Simulation summary

compound	space group	case	method	remark	maximum zone-center phonon frequency (no LO-TO splitting) [cm-1]	measured
ScTi$_{2}$Al$_{4}$ intermetallic	I4/mmm	-	PET-OMAD-S (machine-learned potential)	without LO-TO splitting	374	-
BaSrAgBi intermetallic	F$\bar{4}$3m	at 4 GPa	r²SCAN	without LO-TO splitting	112	-
Ti$_{3}$Cu$_{4}$ intermetallic	I4/mmm	+2% biaxial strain in the (001) plane	r²SCAN	without LO-TO splitting	315	-
NaLi$_{2}$BrI$_{2}$	I4/mmm	at 4 GPa	r²SCAN+D3(BJ)	without LO-TO splitting	236	-
RuSn2	I4/mcm	+2% biaxial strain in the (110) plane	HSE06	without LO-TO splitting	222	-
VPd intermetallic	P4/mmm	-	r²SCAN	without LO-TO splitting	239	-
rubidium bismuth indium iodide RbBiIn$_{2}$I$_{6}$	R3	-	PBEsol	without LO-TO splitting	105	-
ordered AlI$_{0.5}$Br$_{0.5}$	C2/m	on the lattice of Ga2IBr	r²SCAN+D3(BJ)	without LO-TO splitting	539	-
BaSr3Hf4O12	P4/mmm	on the lattice of BaSr3Ti4O12	PBEsol	without LO-TO splitting	1015	-
Na$_{3}$TeF	Pm$\bar{3}$m	-	HSE06	without LO-TO splitting	232	-
Si	C2/m	at 2 GPa	PBEsol	without LO-TO splitting	544	Si (diamond cubic, Fd-3m) at ambient pressure: highest zone-centre phonon = 520 cm⁻¹ (single crystal, micro-Raman)
CaBi2ZrO6	R3	at 1.5 GPa	r²SCAN	without LO-TO splitting	652	-
cesium silver iodide CsAgI$_{2}$	P4/nmm	-	PET-MAD-S 1.6 (machine-learned potential)	without LO-TO splitting	131	-
Ti$_{3}$Au intermetallic	P4/mmm	+2% biaxial strain in the (001) plane, other dimensions held	EAM (force field)	doubtful: it relaxed to a cell whose proportions differ from the given one's by over 8%; without LO-TO splitting	237	-
potassium sodium iridium hydride K$_{2}$NaIrH$_{6}$	Fm$\bar{3}$m	+0.8% biaxial strain in the (110) plane	PBEsol	without LO-TO splitting	2026	-
calcium fluoride CaF$_{2}$	Fm$\bar{3}$m	+3.38% shear strain between [110] and [001]	SevenNet-l3i5 (machine-learned potential)	without LO-TO splitting	306	unstrained CaF2 (fluorite, Fm-3m): highest zone-centre phonon = 320 cm⁻¹ (Raman spectroscopy)